First-principles data

crystal	space group	case	functional	result	lab value
rock-salt zirconium(IV) carbide	-	-	DFT-r2SCAN	volume per atom 13 Å³ per atom	volume 12.98 Å³/atom (298 K, diffraction)
Si5Sn	P3m1	under biaxial strain of -1% in the (0001) plane	DFT (LDA)	volume per atom 21 Å³ per atom	-
CoFeLa2O6	P4/mmm	-	SevenNet-l3i5 (machine-learned potential)	volume per atom 12 Å³ per atom	-
Ca2O6SnTi	P4/mmm	-	DFT-PBE	ΔEf -2.5 eV/atom	-